r2SCAN meta-GGA gives ScAuAg (I4mm, no. 107) a lattice parameter a of 3.539 Å, a length of lattice vector c of 8.813 Å, a D_calc of 10.53 g/cm^3, a mean nearest-neighbor separation of 2.871 Å, a shortest Au–neighbor distance in the first coordination shell of 2.861 Å and a distance from gold to the furthest atom in its first coordination sphere of 3.020 Å.

GGA-PBEsol gives HfZrMn4 (F-43m, no. 216) a lattice parameter a of 6.905 Å, a D_calc of 9.874 g/cm^3, a mean nearest-neighbor separation of 2.580 Å, a shortest Zr–neighbor distance in the first coordination shell of 2.863 Å and a distance from zirconium to the furthest atom in its first coordination sphere of 2.990 Å.

r2SCAN meta-GGA predicts that MgTi5 (P-6m2, no. 187) (at p = 10 GPa) has a lattice parameter a of 2.869 Å, a length of lattice vector c of 13.89 Å, a D_calc of 4.421 g/cm^3 and a mean nearest-neighbor separation of 2.777 Å.

r2SCAN meta-GGA predicts that Ir2Si (Fm-3m, no. 225) has a lattice parameter a of 5.610 Å, a D_calc of 15.52 g/cm^3 and a mean nearest-neighbor separation of 2.429 Å. Experimentally, Ir2Si (Pnma) has a density of 17.066 g/cm³ (X-ray).

r2SCAN meta-GGA gives CaGeO3 perovskite (Pnma, no. 62) a lattice parameter a of 5.286 Å, a b of 7.448 Å, a length of lattice vector c of 5.261 Å, a D_calc of 5.154 g/cm^3, a mean nearest-neighbor separation of 1.984 Å and a shortest Ca–neighbor distance in the first coordination shell of 2.325 Å. When it is measured, a = 5.27, b = 7.447, c = 5.261 Å (single crystal, 295 K, single-crystal X-ray diffraction, on the paper's own axes) and the density is 5.17 g/cm³ (perovskite).

r2SCAN+D3(BJ) gives Bi2Sb2SSeTe4 (Cm, no. 8) (uniaxial strain ε = +1% along [001]) a lattice parameter a of 20.15 Å, a b of 4.226 Å, a length of lattice vector c of 7.413 Å, a D_calc of 6.799 g/cm^3, a mean nearest-neighbor separation of 2.910 Å and a shortest S–neighbor distance in the first coordination shell of 2.589 Å.

HSE06+D3 gives HP1-SiS2 (at p = 8 GPa) a lattice parameter a of 5.758 Å, a b of 7.058 Å, a length of lattice vector c of 5.651 Å, a D_calc of 2.780 g/cm^3, a mean nearest-neighbor separation of 2.098 Å and a shortest Si–neighbor distance in the first coordination shell of 2.094 Å. Measurements on SiS2 (Ibam) at ambient pressure find a density of 2020 kg/m³, or 2.02 g/cm³ (298 K).

r2SCAN meta-GGA gives SrSnO3 (Cmcm, no. 63) a lattice parameter a of 3.187 Å, a b of 10.78 Å, a length of lattice vector c of 7.706 Å, a D_calc of 6.381 g/cm^3, a mean nearest-neighbor separation of 2.169 Å and a shortest Sr–neighbor distance in the first coordination shell of 2.490 Å. As measured, SrSnO3 (perovskite, Pnma) has a density of 6.434 g/cm³ (from unit-cell volume).

r2SCAN meta-GGA predicts that Sc2C (P-3m1, no. 164) ((0001) plane strained biaxially by +0.5%) has a lattice parameter a of 3.339 Å, a length of lattice vector c of 5.655 Å, a D_calc of 3.099 g/cm^3, a mean nearest-neighbor separation of 2.285 Å, a shortest C–neighbor distance in the first coordination shell of 2.285 Å and a distance from carbon to the furthest atom in its first coordination sphere of 2.285 Å.

r2SCAN meta-GGA predicts that Mg2HgZnS4 (P3m1) (at 2 GPa) has a lattice parameter a of 3.952 Å, a length of lattice vector c of 13.01 Å, a D_calc of 4.178 g/cm^3, a mean nearest-neighbor separation of 2.400 Å, a shortest Hg–neighbor distance in the first coordination shell of 2.511 Å and a distance from mercury to the furthest atom in its first coordination sphere of 2.517 Å.

r2SCAN meta-GGA gives hexagonal-diamond Ge (P63/mmc) (+2.4% biaxial strain in the (11-20) plane) a lattice parameter a of 4.060 Å, a length of lattice vector c of 6.760 Å, a D_calc of 5.080 g/cm^3, a mean nearest-neighbor separation of 2.472 Å, a shortest Ge–neighbor distance in the first coordination shell of 2.472 Å and a distance from germanium to the furthest atom in its first coordination sphere of 2.519 Å. Experiment gives Ge (P63/mmc) a = 3.986, c = 6.577 Å (nanostructure, synchrotron X-ray diffraction). Experiment gives unstrained Ge (Fd-3m) a density of 5.33 g/cm³ (300 K, intrinsic).

r2SCAN meta-GGA gives Sr2Hf3S8 (C2/m) (at 6 GPa) a lattice parameter a of 13.79 Å, a b of 7.300 Å, a length of lattice vector c of 6.349 Å, a D_calc of 5.285 g/cm^3, a mean nearest-neighbor separation of 2.532 Å and a shortest S–neighbor distance in the first coordination shell of 2.451 Å.